{"formula": "chromium sesquiselenide", "sg": "R-3", "case": "+2.25% uniaxial deformation along [0001], cell otherwise fixed", "xc": "SevenNet-0 (machine-learned potential)", "strain energy [meV atom⁻¹]": 2.326, "uniaxial stress σ (positive in tension) [GPa]": 1.619}
{"formula": "B4InZn", "sg": "Pmmm", "xc": "DFT-LDA", "calculated energy gap [eV]": 0.0}
{"formula": "AlIn6P3Sb4", "sg": "R3m", "case": "under an applied pressure of 1.5 GPa", "xc": "DFT (PBE)", "calculated energy gap [eV]": 0.0}
{"formula": "C2NbZr", "sg": "P4/mmm", "xc": "vdW-DF", "calculated energy gap [eV]": 0.0}
{"formula": "In6N8SiZn", "sg": "Pm", "xc": "GFN1-xTB (tight binding)", "G_Hill [GPa]": 28.69, "polycrystalline Young's modulus (Hill) [GPa]": 75.82, "Poisson's ratio ν_H in the Hill approximation": 0.322, "polycrystalline P-wave velocity [km s⁻¹]": 4.391, "polycrystalline transverse sound velocity [km s⁻¹]": 2.252, "Debye temperature from elastic constants [K]": 295.5}
{"formula": "ordered Sn0.25Si0.75O2", "sg": "P-4m2", "xc": "LAK", "average electron effective mass [mₑ]": 0.69}
{"formula": "KBiHf2O6", "sg": "Pmm2", "xc": "r2SCAN+rVV10", "remark": "doubtful", "direction-averaged hole mass m_h (harmonic mean) [mₑ]": 1.721}
{"formula": "ordered MoS0.25Te1.75", "sg": "Cm", "xc": "rev-vdW-DF2", "remark": "doubtful", "direction-averaged hole mass m_h (harmonic mean) [mₑ]": 2.950}
{"formula": "Pt2V2S7Te", "sg": "P3m1", "xc": "DFT-LDA", "remark": "doubtful: it includes the strain energy of another functional's geometry", "formation energy [eV/atom]": -0.5}
{"formula": "CN2Nb2Ti", "sg": "P-3m1", "xc": "DFT (PBEsol)", "(ρλ)_c [10⁻¹⁶ Ω m²]": 6.619}
{"formula": "CdPbSc4", "sg": "P-6m2", "case": "uniaxially strained by +1% along [1-100]", "xc": "PET-MAD-S 1.6 (machine-learned potential)", "average volume per atom [Å³ per atom]": 23}
{"formula": "ordered Cd0.2Hg0.8S", "sg": "R3m", "xc": "PET-OMAD-S (machine-learned potential)", "softest optical mode frequency at q = 0 (negative if unstable) [cm⁻¹]": 17.84}
{"formula": "delafossite CoO2Pd", "sg": "R-3m", "case": "under biaxial strain of -1% in the (0001) plane", "xc": "DFT-LDA", "unit-cell parameter a [Å]": 2.759, "c lattice constant [Å]": 17.59, "volumetric mass density [g cm⁻³]": 8.477, "⟨d_NN⟩ [Å]": 1.888, "shortest Co–neighbor distance in the first coordination shell [Å]": 1.861, "maximum distance from Co to its first-shell neighbors [Å]": 1.861, "measured": "unstrained CoO2Pd (3R delafossite, R-3m): a = 2.83, c = 17.73 Å (300 K)"}
{"formula": "β-trisilicon tetranitride", "case": "uniaxially strained by +0.5% along [0001]", "xc": "DFT (PBEsol)", "strain energy [meV atom⁻¹]": 0.358, "uniaxial stress σ (positive in tension) [GPa]": 2.384}
{"formula": "ordered Ge1.5Si1.5N4", "sg": "Pm", "xc": "DFT (PBEsol)", "shortest N–neighbor distance in the first coordination shell [Å]": 1.731, "maximum distance from N to its first-shell neighbors [Å]": 1.868}
{"formula": "ordered W0.5Mo0.5S0.75Te1.25", "sg": "Pm", "case": "under biaxial strain of -3.6% in the (001) plane", "xc": "PBE0@PBE", "calculated energy gap [eV]": 1.2}
{"formula": "CuO4Rh2", "sg": "Fd-3m", "xc": "PET-OMat-S (machine-learned potential)", "average volume per atom [Å³ per atom]": 11, "measured": "CuO4Rh2 (I41/amd): volume = 10.76 Å³/atom (295 K, diffraction)"}
{"formula": "Ga3HfNi12", "sg": "P4/mmm", "xc": "DFT (PBE)", "average volume per atom [Å³ per atom]": 12}
{"formula": "Au2Si2Y", "sg": "I4/mmm", "xc": "BLYP", "calculated energy gap [eV]": 0.0}
{"formula": "ordered Mg0.5Cd0.5Ga2O4", "sg": "F-43m", "case": "uniaxially strained by +1% along [110]", "xc": "AM05", "calculated minimum direct band gap [eV]": 2.307}
{"formula": "AlGaInP3", "sg": "P3m1", "xc": "PET-OMat-S (machine-learned potential)", "remark": "without LO-TO splitting", "highest optical phonon frequency at Γ [cm⁻¹]": 426}
{"formula": "In2Ga3Sb5", "sg": "R3m", "xc": "DFT (r2SCAN)", "average volume per atom [Å³ per atom]": 31}
{"formula": "InGaPAs", "sg": "R3m", "case": "+0.75% biaxial strain in the (0001) plane", "xc": "DFT-LDA", "remark": "without LO-TO splitting", "highest optical phonon frequency at Γ [cm⁻¹]": 320}
{"formula": "AgAuO", "sg": "Cmme", "xc": "DFT (PBE)", "average electron effective mass [mₑ]": 0.42}
{"formula": "ordered Ga0.75Al0.25P", "sg": "Amm2", "case": "under biaxial strain of +0.75% in the (001) plane", "xc": "DFT (PBEsol)", "unit-cell parameter a [Å]": 3.880, "lattice constant b [Å]": 7.759, "c lattice constant [Å]": 10.81, "volumetric mass density [g cm⁻³]": 3.674, "⟨d_NN⟩ [Å]": 2.363, "shortest Al–neighbor distance in the first coordination shell [Å]": 2.364}
{"formula": "mercury gallium sulfide", "sg": "I-4", "case": "under an applied pressure of 2 GPa", "xc": "DFT (PBEsol)", "calculated energy gap [eV]": 1.7, "measured": "HgGa2S4 (thiogallate, I-4) at ambient pressure: band gap = 2.79 eV (300 K, indirect, optical)"}
{"formula": "AgCo", "sg": "P3m1", "case": "ferromagnetic configuration", "xc": "DFT-LDA", "remark": "doubtful: it includes the strain energy of another functional's geometry", "formation energy [eV/atom]": 0.3}
{"formula": "AlCu3Ni", "sg": "R3m", "xc": "EAM (force field)", "remark": "without LO-TO splitting", "highest optical phonon frequency at Γ [cm⁻¹]": 272}
{"formula": "CuZr", "sg": "Pm-3m", "case": "-2% biaxial strain in the (111) plane", "xc": "DFT (PBEsol)", "remark": "doubtful: the average over energy may be far from the value at the Fermi level itself, and can even change the other way", "N(E) within ~0.2 eV of E_F [states/eV per atom]": 1.343}
{"formula": "zincblende carborundum", "case": "+1.5% biaxial strain parallel to (001), zero out-of-plane strain", "xc": "DFT (PBEsol)", "⟨d_NN⟩ [Å]": 1.906, "shortest C–neighbor distance in the first coordination shell [Å]": 1.906, "maximum distance from C to its first-shell neighbors [Å]": 1.906}
{"formula": "Li2O6TaV", "sg": "R-3", "case": "lattice parameters set to Li2TaAsO6 values", "xc": "DFT (PBE)", "remark": "without LO-TO splitting", "highest optical phonon frequency at Γ [cm⁻¹]": 875}
{"formula": "Ba2O6PbSn", "sg": "P4/mmm", "case": "under an applied pressure of 4 GPa", "xc": "BLYP", "average volume per atom [Å³ per atom]": 16}